formula & symmetry & method & mean atomic volume [Å³/atom] & measured \\
\hline
TaVO5 & Pm & DFT (LDA) & 11.9 & TaVO5 (Pnma): volume = 16.19 Å³/atom (diffraction) \\